{"formula": "C2H5Cd2N5O8S2", "sg": "P-1", "xc": "HSE06", "calculated min. direct gap [eV]": 4.33, "calculated E_g^SOC [eV]": 4.19}
{"formula": "CaHgCdF6", "sg": "P4_2nm", "xc": "HSE06", "calculated min. direct gap [eV]": 4.79, "calculated E_g^SOC [eV]": 4.36, "calculated lowest direct energy gap with spin–orbit effects [eV]": 4.67}
{"formula": "Ca2CuFeO3Se", "sg": "P4/nmm", "xc": "HSE06", "calculated min. direct gap [eV]": 2.19}
{"formula": "SrF2", "sg": "P-62m", "xc": "HSE06", "calculated min. direct gap [eV]": 9.04, "calculated E_g^SOC [eV]": 9.01}
{"formula": "ZrSnTe3", "sg": "Pnma", "xc": "HSE06", "calculated min. direct gap [eV]": 0.63, "calculated E_g^SOC [eV]": 0.42, "calculated lowest direct energy gap with spin–orbit effects [eV]": 0.45}
{"formula": "Na2BaPbBr6", "sg": "R3", "xc": "HSE06", "calculated min. direct gap [eV]": 4.81, "calculated E_g^SOC [eV]": 3.97, "calculated lowest direct energy gap with spin–orbit effects [eV]": 4.07}
{"formula": "titanite (CaTiSiO5)", "sg": "C2/c", "xc": "HSE06", "calculated min. direct gap [eV]": 4.78, "calculated E_g^SOC [eV]": 4.69}
{"formula": "KIrF5", "sg": "C2/c", "xc": "HSE06", "calculated min. direct gap [eV]": 2.50}
{"formula": "CsCl3", "sg": "Pnma", "xc": "HSE06", "calculated min. direct gap [eV]": 3.92, "calculated E_g^SOC [eV]": 3.87}
{"formula": "Co2P2O7", "sg": "P-1", "xc": "GW (G0W0 from r2SCAN)", "calculated min. direct gap [eV]": 4.83, "calculated E_g^SOC [eV]": 4.77, "Z(VBM)": 0.72, "QP renormalization factor Z_CBM": 0.71}
{"formula": "KNpI6", "sg": "C2/m", "xc": "HSE06", "calculated min. direct gap [eV]": 0.57}
{"formula": "TlCdRhCl6", "sg": "P312", "xc": "HSE06", "calculated min. direct gap [eV]": 3.25, "calculated E_g^SOC [eV]": 2.87, "calculated lowest direct energy gap with spin–orbit effects [eV]": 3.15}
{"formula": "CsNaPtBi2", "sg": "Cmcm", "xc": "HSE06", "calculated min. direct gap [eV]": 0.88, "calculated E_g^SOC [eV]": 0.65, "calculated lowest direct energy gap with spin–orbit effects [eV]": 0.83}
{"formula": "KBe2ScCl8", "sg": "R-3", "xc": "r2SCAN+rVV10", "calculated min. direct gap [eV]": 3.26}
{"formula": "CsNaTiO3", "sg": "Cmcm", "xc": "HSE06", "calculated min. direct gap [eV]": 5.22, "calculated E_g^SOC [eV]": 5.16}
{"formula": "NpAm(PO4)2", "sg": "P-1", "xc": "HSE06", "calculated min. direct gap [eV]": 1.15}
{"formula": "Sr2CaWO6", "sg": "Pmmn", "xc": "HSE06", "calculated min. direct gap [eV]": 4.34, "calculated E_g^SOC [eV]": 4.31, "calculated lowest direct energy gap with spin–orbit effects [eV]": 4.33, "expt.": "Sr2CaWO6 (P21/c): band gap = 3.6 eV (powder, diffuse reflectance); Sr2CaWO6 (double perovskite, P21/c): band gap = 3.51 eV (powder, optical gap quoted from earlier work)"}
{"formula": "Mn5Sb(PO4)6", "sg": "P1", "xc": "HSE06", "calculated min. direct gap [eV]": 2.66, "calculated E_g^SOC [eV]": 2.63}
{"formula": "K2PtH6", "sg": "Fm-3m", "xc": "r²SCAN", "calculated min. direct gap [eV]": 4.49, "calculated E_g^SOC [eV]": 4.19}
{"formula": "Tl2Ta2(HP5O16)(PO4)2", "sg": "P21/m", "xc": "HSE06", "calculated min. direct gap [eV]": 4.46, "calculated E_g^SOC [eV]": 4.22, "calculated lowest direct energy gap with spin–orbit effects [eV]": 4.38}
{"formula": "LiMoO2(PO4)", "sg": "P2_1/c", "xc": "HSE06", "calculated min. direct gap [eV]": 4.40, "calculated E_g^SOC [eV]": 4.32}
{"formula": "Zr2ON2", "sg": "Cc", "xc": "HSE06", "calculated min. direct gap [eV]": 3.17, "calculated E_g^SOC [eV]": 3.14}
{"formula": "CoCr2Se3S", "sg": "Cm", "xc": "HSE06", "calculated min. direct gap [eV]": 1.57}
{"formula": "ErBe3P3", "sg": "R-3", "xc": "HSE06", "remark": "4f levels left out", "calculated min. direct gap [eV]": 1.69}